| Compound | Space group | System | Theory | Remark | Result | observed |
|---|---|---|---|---|---|---|
| La<sub>2</sub>Cl<sub>3</sub>I<sub>3</sub> | Amm2, No. 38 | - | r²SCAN+D4 | - | mean electronic dielectric constant ε<sub>∞</sub> 4.683 | - |
| gamma-trisilicon tetranitride | - | - | PBEsol+D3(BJ) | - | mean electronic dielectric constant ε<sub>∞</sub> 5.353 | Si3N4 (P63/m): electronic permittivity 4 |
| Cs2AgBiBr6 | Fm-3m | -2.25% uniaxial strain along [111], other dimensions held | DFT (PBEsol) | - | mean electronic dielectric constant ε<sub>∞</sub> 5.594; polarization-averaged long-wavelength refractive index 2.365; optical birefringence (extraordinary minus ordinary) -0.005 | - |
| Zn<sub>3</sub>CdS<sub>2</sub>Se<sub>2</sub> | P3m1, No. 156 | at 8 GPa | DFT (PBE) | doubtful | mean electronic dielectric constant ε<sub>∞</sub> 6.698 | - |
| KLaHf2O6 | Amm2 | - | DFT (r2SCAN) | - | mean electronic dielectric constant ε<sub>∞</sub> 4.226; polarization-averaged long-wavelength refractive index 2.056 | - |
| Ca2AsCl | P3m1 | +3% biaxial strain in the (0001) plane, other dimensions held | DFT (LDA) | - | mean electronic dielectric constant ε<sub>∞</sub> 5.133 | - |
| Al<sub>2</sub>Ga<sub>2</sub>P<sub>3</sub>As | Pm, No. 6 | +3.6% biaxial strain in the (100) plane | DFT (PBEsol) | doubtful | mean electronic dielectric constant ε<sub>∞</sub> 10.72; polarization-averaged long-wavelength refractive index 3.275 | - |
| rock-salt lithium chloride | - | - | PBE+D3(BJ) | - | mean electronic dielectric constant ε<sub>∞</sub> 3.020; polarization-averaged long-wavelength refractive index 1.738; optical birefringence (extraordinary minus ordinary) 0.000 | electronic permittivity 2.78, refractive index 1.662 (at 589 nm, 298 K) |
| MgZn<sub>3</sub>O<sub>4</sub> (magnesium zinc oxide) | P3m1, No. 156 | -3% uniaxial strain along [0001] | DFT (PBE) | doubtful | mean electronic dielectric constant ε<sub>∞</sub> 4.398 | - |
| h-magnesia | - | - | DFT (PBE) | - | mean electronic dielectric constant ε<sub>∞</sub> 3.014 | MgO (phase not stated): electronic permittivity 2.95 (square of refractive index, labelled sodium D line) |
| antifluorite K2Se | Fm-3m | - | DFT (PBE) | - | mean electronic dielectric constant ε<sub>∞</sub> 3.302; polarization-averaged long-wavelength refractive index 1.817; optical birefringence (extraordinary minus ordinary) 0.000; frequency of the lowest Γ-point optical mode (negative values denote imaginary frequencies) 117.4 cm^-1 | - |
| ZnMg<sub>2</sub>STe<sub>2</sub> | P3m1, No. 156 | - | DFT (PBE) | doubtful | mean electronic dielectric constant ε<sub>∞</sub> 6.283; polarization-averaged long-wavelength refractive index 2.507 | - |
| rock-salt magnesium sulphide | Fm-3m, No. 225 | at 10 GPa | DFT (PBE) | - | mean electronic dielectric constant ε<sub>∞</sub> 5.399; polarization-averaged long-wavelength refractive index 2.324; optical birefringence (extraordinary minus ordinary) 0.000 | MgS (Fm-3m) at ambient pressure: refractive index 2.271 (at 589 nm, 298 K); MgS (rock-salt, Fm-3m) at ambient pressure: electronic permittivity 5.11 |
| hexagonal cadmium(II) sulfide | - | +2% biaxial strain in the (0001) plane, other dimensions held | DFT (PBEsol) | doubtful | mean electronic dielectric constant ε<sub>∞</sub> 6.362; polarization-averaged long-wavelength refractive index 2.522 | unstrained CdS (greenockite, P63mc): refractive index 2.506 (at 589 nm, anisotropic crystal); unstrained CdS (wurtzite, P63mc): electronic permittivity 5.31 |
| Cd<sub>4</sub>S<sub>3</sub>Se | P3m1, No. 156 | - | DFT (PBE) | doubtful | mean electronic dielectric constant ε<sub>∞</sub> 6.513 | - |
| bismuth telluride chloride (BiTeCl) | P6<sub>3</sub>mc, No. 186 | +4.5% biaxial strain in the (0001) plane | PBE+D3(BJ) | doubtful | mean electronic dielectric constant ε<sub>∞</sub> 9.985; polarization-averaged long-wavelength refractive index 3.160 | - |
| rutile titania | - | +2% uniaxial strain along [001] | DFT (PBEsol) | - | mean electronic dielectric constant ε<sub>∞</sub> 8.103; polarization-averaged long-wavelength refractive index 2.847 | unstrained TiO2 (P42/mnm): electronic permittivity 6.34 (average over crystal directions); unstrained TiO2 (rutile, P42/mnm): refractive index 2.58 (single crystal, at 633 nm) |
| KNaH<sub>2</sub> (potassium sodium hydride) | P4/mmm, No. 123 | - | DFT (LDA) | - | mean electronic dielectric constant ε<sub>∞</sub> 3.239; polarization-averaged long-wavelength refractive index 1.800; optical birefringence (extraordinary minus ordinary) -0.017 | - |
| RbBr | Fm-3m | on the lattice of RbI | DFT (PBE) | - | mean electronic dielectric constant ε<sub>∞</sub> 2.246; polarization-averaged long-wavelength refractive index 1.499; optical birefringence (extraordinary minus ordinary) 0.000 | unstrained RbBr (NaCl structure, Fm-3m): electronic permittivity 2.33 (square of refractive index); unstrained RbBr (rocksalt, Fm-3m): refractive index 1.55 (single crystal) |
| altaite (lead(II) telluride) | - | - | DFT (PBEsol) | doubtful | mean electronic dielectric constant ε<sub>∞</sub> 31.37; polarization-averaged long-wavelength refractive index 5.601 | electronic permittivity 32.8, refractive index 5.5 (infrared, over 3.5-40 um) |
| tausonite (strontium titanium oxide) | - | at 8 GPa | DFT (PBE) | - | mean electronic dielectric constant ε<sub>∞</sub> 6.251; polarization-averaged long-wavelength refractive index 2.500; optical birefringence (extraordinary minus ordinary) 0.000 | SrTiO3 (cubic, Pm-3m) at ambient pressure: refractive index 2.41 (mean index); SrTiO3 (perovskite, Pm-3m) at ambient pressure: electronic permittivity 5.2; SrTiO3 (phase not stated) at ambient pressure: size of the birefringence 0.0024 (single crystal, fully 18O-substituted, approximate low-temperature maximum, under 1.40 kV/cm along [110], rotating analyzer) |
| AIS (AgInS<sub>2</sub>) | I4/mcm, No. 140 | - | DFT (r2SCAN) | doubtful | mean electronic dielectric constant ε<sub>∞</sub> 7.721; polarization-averaged long-wavelength refractive index 2.779 | AgInS2 (chalcopyrite, I-42d): refractive index 2.5 |
| YSc<sub>2</sub>Al<sub>3</sub>N<sub>6</sub> (yttrium scandium aluminum nitride) | C2/m, No. 12 | -2% biaxial strain in the (001) plane | DFT (PBEsol) | - | mean electronic dielectric constant ε<sub>∞</sub> 8.105; polarization-averaged long-wavelength refractive index 2.847 | - |
| cubic aluminium antimonide | - | +3% uniaxial strain along [001], other dimensions held | DFT (r2SCAN) | - | mean electronic dielectric constant ε<sub>∞</sub> 10.36 | unstrained AlSb (F-43m): electronic permittivity 10.2 (optical dielectric constant) |